MgAuO2 (space group R-3m) | r2SCAN | formation energy -1.46 eV per atom
FeB-type YPt | r2SCAN | formation energy -1.35 eV per atom; vs measured: formation enthalpy -208 kJ/mol (powder, direct synthesis calorimetry at 1473 K)
Rb3Au7 (space group Cmmm) | r2SCAN | formation energy -0.31 eV per atom
Ba2LaN2Cl (space group P-3m1) | r2SCAN+rVV10 | formation energy -1.60 eV per atom